Calculations on Ba2TiSnO6 (space group Fm-3m) with LDA yield a D_calc of 6.842 g/cm³, an avg. NN distance rNN of 2.148 Å, a unit-cell edge length a of 8.049 Å, an average distance from Ti to its 6 nearest neighbors of 1.960 Å and an average distance from Sn to its 6 nearest neighbors of 2.065 Å.

With PBE, we obtain for MnCoSi (space group Pnma, No. 62) a density of states within about 0.4 eV of the Fermi energy of 0.647 states/eV per atom, a spin polarisation near the Fermi level of -23.98 % and a largest atomic spin magnetic moment of 2.903 Bohr magnetons. Measurements on MnCoSi (Pnma) find an ordered moment of 2.2 μB (powder, for Mn, neutron diffraction).

Calculations on Si2CGe (space group Pmm2) with LDA yield a density of states within about 0.4 eV of the Fermi energy of 0.188 states/eV per atom.

Calculations on a neutral vacancy on the tellurium sublattice (site 2 of 2) in WMoS3Te (space group P3m1, No. 156) (36 atoms/cell) with HSE06 yield a theoretical energy separation between the highest filled and lowest empty states of 0.075 eV.